Volume, by material and method

monoclinic Nb6C5 (C2/m)
- expt.: 12.00 Å³/atom (diffraction)
- calculated, HSE06: 12 Å³/atom
- calculated, PBEsol: 11.94 Å³/atom
- calculated, LDA: 11.78 Å³/atom
- calculated, PBE: 12.24 Å³/atom
- calculated, r2SCAN: 12.22 Å³/atom

orthorhombic RbFeO2
- expt.: 16.86 Å³/atom (298 K, diffraction)
- calculated, r²SCAN+U: 16.84 Å³/atom

Ca5Ir19P12 (P-62m)
- expt.: 15.05 Å³/atom (diffraction)
- calculated, r2SCAN: 15.12 Å³/atom

C4H10Cl2N10Zn (C2/c)
- expt.: 11.06 Å³/atom (120 K, diffraction)
- calculated, r²SCAN+D3(BJ): 10.69 Å³/atom
- calculated, HSE06+D3: 11.03 Å³/atom
- calculated, rVV10: 10.8 Å³/atom
- calculated, PET-MAD-S 1.6+D3(BJ) (machine-learned potential): 10.73 Å³/atom
- calculated, r²SCAN+rVV10: 10.58 Å³/atom

delafossite CuAlO2 (R-3m)
- expt.: 10.04 Å³/atom (diffraction)
- calculated, PBEsol: 9.926 Å³/atom
- calculated, HSE06: 9.96 Å³/atom
- calculated, r2SCAN: 9.9 Å³/atom
- calculated, PBE: 10.26 Å³/atom
- calculated, LDA: 9.627 Å³/atom

C14H12Br4 (P-1)
- expt.: 12.28 Å³/atom (100 K, diffraction)
- calculated, r²SCAN+rVV10: 12.01 Å³/atom
- calculated, HSE06+D3: 12.66 Å³/atom
- calculated, SevenNet-0+D3(BJ) (machine-learned potential): 12.04 Å³/atom
- calculated, r²SCAN+D3(BJ)-ATM: 12.29 Å³/atom
- calculated, rVV10: 12.09 Å³/atom

La2CrO6 (C2/c)
- expt.: 14.26 Å³/atom (diffraction)
- calculated, PBE: 14.53 Å³/atom
- calculated, PBEsol: 13.89 Å³/atom
- calculated, HSE06: 14.23 Å³/atom
- calculated, r2SCAN: 14.25 Å³/atom
- calculated, SevenNet-l3i5 (machine-learned potential): 14.52 Å³/atom

C8H11ClOPtS (P-1)
- expt.: 11.32 Å³/atom (293 K, diffraction)
- calculated, r²SCAN+rVV10: 10.64 Å³/atom

C4H5AgN2 (P21/c)
- expt.: 10.34 Å³/atom (100 K, diffraction)
- expt.: 8.58 Å³/atom (293 K, diffraction)
- calculated, r²SCAN+rVV10: 9.73 Å³/atom

β-MgC2O4·2H2O (Fddd)
- expt.: 10.14 Å³/atom (290 K, diffraction)
- calculated, r²SCAN+rVV10: 9.7 Å³/atom
- calculated, r²SCAN+D3: 9.81 Å³/atom

Ca3CuIrO6 (C2/c)
- expt.: 12.33 Å³/atom (diffraction)
- calculated, r2SCAN: 12.27 Å³/atom

C12H22N2O2S2 (P-1)
- expt.: 8.96 Å³/atom (173 K, diffraction)
- calculated, r²SCAN+rVV10: 8.39 Å³/atom